DFT results

C15 NbCo2 | PET-OMat-S (machine-learned potential) | shear modulus (Hill average): 111.3 GPa | Young's modulus (Hill average): 282.2 GPa | elastic constant C11: 325.1 GPa | elastic constant C12: 140.8 GPa | elastic constant C44: 126.3 GPa | Poisson's ratio (Hill average): 0.267 [lab value: Young's modulus = 290 GPa (nanoindentation)]
Co5Al4 [I4/mmm], (001)-plane biaxial strain: -1.5% | MEAM (force field) | volume: 12.3 Å³/atom
In4Sn4Bi3Sb [P-43m] | hybrid DFT (HSE06) | calculated band gap: 0.00 eV
Ni2CuIn4 [R-3m], on the lattice of Ni2CuSn4 | hybrid DFT (HSE06) | density of states within about 0.2 eV of the Fermi level: 0.375 states/eV per atom
Co3NiCu2 [P4mm], (001)-plane biaxial strain: -0.5% | DFT-LDA | magnetic moment: 0.87 μB/atom
TaMoAuAl5 [Pmm2] | hybrid DFT (HSE06) | calculated band gap: 0.00 eV
TiZrTaSe6 [P3m1] | r2SCAN+rVV10 | elastic constant C33: 43.07 GPa | elastic constant C44: 14.06 GPa | Poisson's ratio (Hill average): 0.216
VCo [Pm-3m], uniaxially strained by +3% along [111] | DFT-LDA | orbital moment of the most magnetic element: 0.032 μB | energy relative to the unstrained cell: 7.655 meV/atom | uniaxial stress, positive in tension: 7.134 GPa